Within r²SCAN, cubic barium titanate (Pm-3m, no. 221) is found to have a V/N of 12.7 Å3/atom. In experiments on BaTiO3 (Pm-3m), the volume is 12.87 Å³/atom (diffraction).